With HSE06+D3, we obtain for chromium aluminum carbide MAX phase (space group P6_3/mmc, #194) a spin contribution to the Cr magnetic moment of 2.04 Bohr magnetons and a spin contribution to the C magnetic moment of 0.18 Bohr magnetons.

Calculations on KInSe2 (space group C2/c, #15) with vdW-DF-cx yield a calculated VBM–CBM gap of 1.54 eV. Experimentally, KInSe2 (C2/c) has an optical gap of 2.71 eV (at an unstated temperature, from a Tauc plot of absorption, on a film).

Calculations on lithium trihydrogen selenite (space group Pc, #7) with vdW-DF3-opt2 yield a lattice constant a of 5.432 Å, a b-axis lattice constant of 7.846 Å, a lattice constant c of 7.058 Å and an angle between the a and c axes of 122.21 °.

Calculations on NaYbS2 (space group R-3m, #166) with PBE0 yield a lattice constant a of 3.922 Å and a lattice constant c of 19.823 Å. Experimentally, it has a = 3.902, c = 19.91 Å (α-NaFeO2 type, X-ray diffraction).

With AM05, we obtain for rutile-type zinc fluoride a G_iso of 36.6 GPa, an isotropic modulus of elasticity E of 98.3 GPa, a polycrystalline Poisson's ratio ν of 0.342, a C11 of 121 GPa, a C12 of 85.5 GPa and a C13 of 88.0 GPa. When it is measured, the shear modulus is 39.4 GPa, the Poisson's ratio is 0.334 (rutile, 296 K, Hill average from single-crystal elastic constants, ultrasonic pulse), the C11 is 125.5 GPa, the C12 is 91.8 GPa and the C13 is 83 GPa.

With DFT (PBEsol), we obtain for iron digermanide (space group I4/mcm, #140) an E_f of -0.15 eV/atom.

Calculations on BaEr2ZnO5 (space group Pnma, #62) with r²SCAN0 (remark: 4f levels left out) yield a calculated min. direct gap of 5.83 eV.

With OFR2, we obtain for full-Heusler Ru2TiGe a V/N of 13.6 Å^3/atom.

With G₀W₀@HSE06, we obtain for CsCl-type thallium chloride (structure from r2SCAN with the rVV10 vdW correction) a calculated min. direct gap of 3.77 eV. As measured, it has a smallest direct gap of 3.42 eV.

Calculations on vanadyl molybdate (space group P4/n, #85) with HSE06+D3 (remark: D3 may have made this false) yield a calculated VBM–CBM gap of 3.25 eV. Experiment gives it an optical gap of 0.9 eV (direct allowed extrapolation, lower of two edges, photoacoustic spectroscopy).

With r2SCAN meta-GGA, we obtain for L21 Rh2MnSn a lattice constant a of 6.253 Å. Experiment gives it a = 6.242 Å (L2_1 Heusler, 293 K).

Calculations on erbium aluminum garnet (space group Ia-3d, #230) with vdW-DF3-opt2 yield a V/N of 10.7 Å^3/atom. Measurements on Er3Al5O12 (Ia-3d) find a volume of 10.78 Å³/atom (293 K, diffraction).

Calculations on nickel tungstate (space group P2/c, #13) with vdW-DF2 yield a calculated min. direct gap of 1.42 eV. In experiments on NiWO4 (P2/c), the smallest direct gap is 3.0 eV (nanostructure, UV-Vis-NIR absorbance).

Calculations on orthorhombic CaZrO3 (space group Pnma) with vdW-DF2 yield a V/N of 13.6 Å^3/atom. As measured, it has a volume of 12.87 Å³/atom (diffraction).

Calculations on BaY2ZnO5 (space group Pnma, #62) with B3LYP yield an E_f of -3.15 eV/atom.

Calculations on HfMo2 (space group Fd-3m, #227) with DFT-LDA yield a V/N of 17.2 Å^3/atom. In experiments on HfMo2 (Fd-3m), the volume is 17.90 Å³/atom (diffraction).